Computed values

Li5Cr4MnO10 (space group R-3m)
functional: PBE+U
magnetic moment per atom: 0.80 μB per atom

Co3SeGe2S (space group R3m), constrained to the Co3SeSn2S lattice
functional: PBE
magnetic moment per atom: 0.12 μB per atom

HgMnSSe (space group Cm), +3% biaxial strain in the (001) plane
functional: TPSS
magnetic moment per atom: 0.00 μB per atom

Fe5Co3Pt2 (space group P4/mmm), -3% biaxial strain in the (001) plane
functional: PBEsol
magnetic moment per atom: 1.89 μB per atom

EuCuO2 (space group R-3m)
functional: LDA
magnetic moment per atom: 1.50 μB per atom

ordered VS1.5Se0.5 (space group P-6m2)
functional: LDA
magnetic moment per atom: 0.16 μB per atom

Co2Ir (space group P-3m1), -1.2% [0001] uniaxial strain
functional: LDA
remark: not the ground state
magnetic moment per atom: 0.90 μB per atom

MoZrS4 (space group P2/m)
functional: rVV10
magnetic moment per atom: 0.12 μB per atom

VW2N3 (space group P-6), constrained to the Ta2VN3 lattice
functional: optB88-vdW
remark: doubtful
magnetic moment per atom: 0.14 μB per atom

CrKP2S7 (space group C2)
functional: r2SCAN
magnetic moment per atom: 0.27 μB per atom

VCrNi2O6 (space group P2_1/m)
functional: PBE+U
magnetic moment per atom: 0.10 μB per atom

VHfO4 (space group Cmmm)
functional: r2SCAN+rVV10
magnetic moment per atom: 0.17 μB per atom

NiCoHfSi2 (space group I-4m2), uniaxial [110] strain of +1%, laterally clamped
functional: PBEsol
magnetic moment per atom: 0.11 μB per atom

FeLi2O3 (space group Cmc2_1)
functional: PBEsol
magnetic moment per atom: 0.00 μB per atom

nickelous oxide, nanosheet
functional: HSE06
remark: doubtful: the k-mesh, or the interpolation on it, may be too coarse
magnetic moment per atom: 0.52 μB per atom

Zr2FeLiO6 (space group Pmm2), at p = 8 GPa
functional: HSE06
magnetic moment per atom: 0.50 μB per atom

ordered Ba0.8Ca0.2VO3 (space group P4/m)
functional: r2SCAN
magnetic moment per atom: 0.20 μB per atom

vanadium(IV) carbide (space group P-6m2), biaxial ε∥ = +2%, (0001) plane
functional: r2SCAN
magnetic moment per atom: 0.42 μB per atom

L12 PdNi3, magnetic ordering: ferromagnetic
functional: PBEsol
magnetic moment per atom: 0.62 μB per atom
observed: Ni0.75Pd0.25 (alloy, Fm-3m): saturation moment per atom = 0.59 μB

IrTbSi2 (space group Immm), -3% [100] uniaxial strain
functional: PBE
magnetic moment per atom: 1.50 μB per atom

WVSe4 (space group P-6m2)
functional: r2SCAN
magnetic moment per atom: 0.16 μB per atom

VPt2Se4Te2 (space group C2/m), +1.6% uniaxial strain along [010]
functional: vdW-DF
magnetic moment per atom: 0.19 μB per atom

tetragonal Mn2Sb (space group P4/nmm), -1.5% uniaxial strain along [001]
functional: PBEsol
magnetic moment per atom: 0.00 μB per atom
observed: unstrained Mn2Sb (P4/nmm): saturation moment per atom = 0.553 μB (polycrystal, SQUID magnetometry)

γ-nickel
functional: PBE
magnetic moment per atom: 0.64 μB per atom
observed: saturation moment per atom = 0.6 μB (bulk value)

spinel cadmium selenochromite (space group Fd-3m), uniaxial [111] strain of +2%, laterally clamped
functional: r2SCAN
magnetic moment per atom: 0.86 μB per atom
observed: unstrained CdCr2Se4 (spinel, Fd-3m): saturation moment per atom = 0.854 μB

B-phase vanadium(IV) oxide, shear strain of +4.5% between the [010] and [100] directions
functional: LDA
magnetic moment per atom: 0.33 μB per atom

IrCo3 (space group P-6m2), +2% biaxial strain in the (0001) plane
functional: PBE
magnetic moment per atom: 1.28 μB per atom

WFeN2 (space group P-6m2), shear strain of +2.25% between the [11-20] and [0001] directions
functional: PBEsol
magnetic moment per atom: 0.00 μB per atom

CdI2-type iron dibromide (space group P-3m1)
functional: LDA
magnetic moment per atom: 1.33 μB per atom
observed: saturation moment per atom = 1.416 μB (in a saturating field, 4.2 K, magnetization above the metamagnetic transition at 3.15 T)

NiFe4 (space group Fmmm), biaxial ε∥ = -0.5%, (001) plane
functional: LDA
magnetic moment per atom: 1.68 μB per atom
observed: unstrained Fe0.8Ni0.2 (alloy): saturation moment per atom = 2.22 μB

FeCo (space group Pm-3m), at p = 6 GPa
functional: PBE
magnetic moment per atom: 2.20 μB per atom
observed: FeCo (CuZn type, Pm-3m) at ambient pressure: saturation moment per atom = 2.35 μB (0 K, ordered state)

Cr3NbC4 (space group C2/m), magnetic ordering: ferromagnetic
functional: rev-vdW-DF2
magnetic moment per atom: 0.51 μB per atom